At the DFT-LDA level, the (010) surface of PtPdSi2 (P21/m) (7.1 Å film) shows a work function φ of 5.06 eV. At the DFT-LDA level, the (100) facet of D022-TiGa3 (3.8 Å film) shows a work function φ of 4.28 eV. At the DFT (PBEsol) level, the (001) facet of ZrPtSi (Pnma) (18.8 Å film) shows a work function φ of 3.98 eV. At the DFT (PBEsol) level, the (100) surface of TaWO4 (Cmmm) (14.0 Å film) shows a work function φ of 4.49 eV. According to DFT (r2SCAN), the (001) facet of distrontium cuprate (Sr2CuO3) (Immm) (12.7 Å film) has a work function φ of 1.98 eV. According to DFT-LDA, a slab cut parallel to the (10-10) plane of palladium (Pd) (about 9 Å thick) has a work function φ of 5.59 eV. At the DFT-LDA level, the (110) facet of LiSc2Pt (Fm-3m) (6.9 Å film) shows a work function φ of 3.59 eV. According to revPBE, a slab cut parallel to the (11-20) plane of AgCd (about 8 Å thick, with Cu for the outermost Ag) has a work function φ of 3.50 eV. At the DFT-LDA level, the (001) facet of CaAg (Cmcm) (13.7 Å film) shows a work function φ of 3.24 eV. According to DFT (PBEsol), the (110) facet of TiCrN2 (P4/mmm) (8.3 Å film) has a work function φ of 3.41 eV. According to DFT (r2SCAN), the (110) facet of B2 RuTi (12.9 Å film) has a work function φ of 4.49 eV. According to DFT (r2SCAN), the (10-10) facet of Ta2NbP3 (P-62m) (9.9 Å film) has a work function φ of 4.29 eV. According to PBE+D3(BJ), a two-dimensional structure of InSbTe3 (R3m) (2 layers) (remark: doubtful) has a work function φ of 4.50 eV. At the DFT (PBE) level, the (100) facet of Cu3Ti-type Cu3Sn (8.5 Å film) shows a work function φ of 4.54 eV. At the DFT (r2SCAN) level, a slab cut parallel to the (001) plane of tantalum carbide (TaC) (about 11 Å thick) shows a work function φ of 3.53 eV. At the DFT (PBE) level, the (110) facet of alpha-iron (6.0 Å film) shows a work function φ of 4.88 eV. In experiments on it, the work function is 5.12 eV ((110) face).